| compound | space group | case | theory | remark | result | observed |
|---|---|---|---|---|---|---|
| D03 Cu₃Al | - | +1.6% equibiaxial strain in (001) | LDA (VWN) | - | N(E) within ~0.2 eV of EF 0.263 states/eV per atom; avg. Fermi velocity vF 11.91 10⁵ m/s | - |
| bcc Rb | - | +1.6% equibiaxial strain in (111) | r2SCAN | - | N(E) within ~0.2 eV of EF 0.827 states/eV per atom; avg. Fermi velocity vF 8.220 10⁵ m/s; Drude plasma energy ħω_p averaged over directions 3.789 eV; ωp (basal plane) 3.791 eV; c-axis unscreened plasma energy 3.785 eV; mean ρ0 × λ over crystal directions 26.89 10⁻¹⁶ Ω m² | unstrained Rb (Im-3m): plasma energy = 3.65 eV (from optical plasma edge, core polarisation neglected) |
| Pd | Fm-3m | at 8 GPa | r2SCAN | - | N(E) within ~0.2 eV of EF 1.974 states/eV per atom; avg. Fermi velocity vF 3.022 10⁵ m/s; Drude plasma energy ħω_p averaged over directions 7.585 eV; mean ρ0 × λ over crystal directions 4.312 10⁻¹⁶ Ω m² | Pd (Fm-3m) at ambient pressure: plasma energy = 6.5 eV (crystalline, Drude fit) |
| cubic cesium cadmium hydride (CsCdH₃) | #221 | - | PW91 | - | N(E) within ~0.2 eV of EF 0.077 states/eV per atom | - |
| Nb₂AlC MAX phase | - | - | r2SCAN | - | N(E) within ~0.2 eV of EF 0.376 states/eV per atom | - |
| cubic intermetallic MoNiAl₂ | #225 | - | r2SCAN | - | N(E) within ~0.2 eV of EF 0.794 states/eV per atom; avg. Fermi velocity vF 4.116 10⁵ m/s | - |
| ScZn | Fd-3m | on the lattice of LiZn | WC | - | N(E) within ~0.2 eV of EF 1.767 states/eV per atom; avg. Fermi velocity vF 1.973 10⁵ m/s | - |
| tetragonal Ti₂VCN₂ | #107 | - | PBE | - | N(E) within ~0.2 eV of EF 0.458 states/eV per atom | - |
| Hf2TiSi3 | P-3m1 | - | PBE | doubtful | N(E) within ~0.2 eV of EF 0.221 states/eV per atom | - |
| ScH2 | Fm-3m | on the lattice of LuH2 | WC | - | N(E) within ~0.2 eV of EF 0.276 states/eV per atom; avg. Fermi velocity vF 5.002 10⁵ m/s | - |
| Pd2CuIn | P3m1 | - | LDA | - | N(E) within ~0.2 eV of EF 0.459 states/eV per atom; avg. Fermi velocity vF 5.681 10⁵ m/s | - |
| hexagonal lanthanum silver boride (LaAg₃B₂) | #191 | keeping the LaRh₃B₂ lattice | PBEsol | - | N(E) within ~0.2 eV of EF 0.469 states/eV per atom; Drude plasma energy ħω_p averaged over directions 5.663 eV; ωp (basal plane) 5.487 eV; c-axis unscreened plasma energy 5.999 eV; mean ρ0 × λ over crystal directions 9.451 10⁻¹⁶ Ω m²; product of resistivity and electron mean free path in the ab plane 10.47 10⁻¹⁶ Ω m² | - |
| fluorite-type AuGa₂ | - | +3% strain along [001], no Poisson relaxation | PBEsol | - | N(E) within ~0.2 eV of EF 0.321 states/eV per atom; avg. Fermi velocity vF 11.02 10⁵ m/s; Drude plasma energy ħω_p averaged over directions 7.571 eV; ωp (basal plane) 7.502 eV; c-axis unscreened plasma energy 7.708 eV; mean ρ0 × λ over crystal directions 10.23 10⁻¹⁶ Ω m² | - |
| Pt2Al3 | P-3m1 | - | PBE | - | N(E) within ~0.2 eV of EF 0.182 states/eV per atom | - |
| rock-salt LaS | #225 | - | PBEsol | - | N(E) within ~0.2 eV of EF 0.549 states/eV per atom; avg. Fermi velocity vF 7.189 10⁵ m/s; Drude plasma energy ħω_p averaged over directions 5.861 eV; mean ρ0 × λ over crystal directions 10.97 10⁻¹⁶ Ω m² | - |
| rock-salt TiC | - | -1.6% equibiaxial strain in (001) | PBEsol | - | N(E) within ~0.2 eV of EF 0.147 states/eV per atom; Drude plasma energy ħω_p averaged over directions 3.656 eV; ωp (basal plane) 3.670 eV; c-axis unscreened plasma energy 3.628 eV; mean ρ0 × λ over crystal directions 22.96 10⁻¹⁶ Ω m²; product of resistivity and electron mean free path in the ab plane 23.04 10⁻¹⁶ Ω m² | - |
| Li3Al2 | R-3m | - | PBEsol | - | N(E) within ~0.2 eV of EF 0.195 states/eV per atom; G_VRH 36.16 GPa; Young's modulus (Voigt–Reuss–Hill average) 83.32 GPa; second-order elastic constant C11 115.7 GPa; second-order elastic constant C12 14.54 GPa; second-order elastic constant C13 2.99 GPa | - |
| PdTe2 | P-3m1 | +2.4% biaxial strain in the (0001) plane | PBEsol | - | N(E) within ~0.2 eV of EF 0.486 states/eV per atom; avg. Fermi velocity vF 6.399 10⁵ m/s; Drude plasma energy ħω_p averaged over directions 5.638 eV; ωp (basal plane) 5.877 eV; c-axis unscreened plasma energy 5.128 eV; mean ρ0 × λ over crystal directions 12.78 10⁻¹⁶ Ω m² | PdTe2 (P-3m1): plasma energy = 4.5 eV (roughly, in the basal plane, at a low temperature, from the optical conductivity's spectral weight, on a single crystal); unstrained PdTe2 (P-3m1): plasma energy = 4.5 eV (in the basal plane, 10 K, infrared reflectivity) |
| tetragonal iridium oxide (IrO₂) | #136 | - | LDA | - | N(E) within ~0.2 eV of EF 0.452 states/eV per atom | - |
| AlB2-type ScB₂ | - | -0.8% equibiaxial strain in (10-10) | r2SCAN | - | N(E) within ~0.2 eV of EF 0.276 states/eV per atom; avg. Fermi velocity vF 6.349 10⁵ m/s; Drude plasma energy ħω_p averaged over directions 5.590 eV; mean ρ0 × λ over crystal directions 10.61 10⁻¹⁶ Ω m²; strain energy 2.088 meV per atom; average in-plane stress (tensile positive) -4.213 GPa | - |
| cubic intermetallic V₃Co | #223 | - | PBEsol | doubtful | N(E) within ~0.2 eV of EF 0.751 states/eV per atom | - |
| bcc Mo | - | pressure: 5 GPa | LDA | - | N(E) within ~0.2 eV of EF 0.625 states/eV per atom; avg. Fermi velocity vF 8.208 10⁵ m/s; Drude plasma energy ħω_p averaged over directions 9.268 eV; mean ρ0 × λ over crystal directions 5.507 10⁻¹⁶ Ω m² | Mo (Im-3m): product of resistivity and mean free path = 6.2 10⁻¹⁶ Ω m² (film, 295 K, by Fuchs' model, Fuchs-Sondheimer fit of resistivity against thickness); Mo (Im-3m) at ambient pressure: plasma energy = 5.78 eV (from infrared Drude fit, optical) |
| cubic Ag | #225 | pressure: 5 GPa | SCC-DFTB (tight binding) | - | N(E) within ~0.2 eV of EF 0.325 states/eV per atom; avg. Fermi velocity vF 11.93 10⁵ m/s | - |
| tetragonal intermetallic IrCu | #123 | keeping the NiCu lattice | PBEsol | - | N(E) within ~0.2 eV of EF 1.114 states/eV per atom; avg. Fermi velocity vF 4.452 10⁵ m/s | - |